Simulation summary

- cubic UN in Fm-3m, #225: rev-vdW-DF2 V/N 14.2 Å^3/atom; vs experiment: volume = 14.56 Å³/atom (diffraction)